Simulation summary

- Sn2TiS2Se4 [P3m1]: r2SCAN+rVV10 V/N 24.0 Å3/atom
- trigonal MgZn<sub>2</sub>O<sub>3</sub> [P3m1, no. 156], +1.5% biaxial strain in the (0001) plane: HSE06 calculated minimum direct band gap 2.938 eV [lab value: MgZn2O3 (alloy, P63mc): band gap 3.99 eV (film, optical transmission)]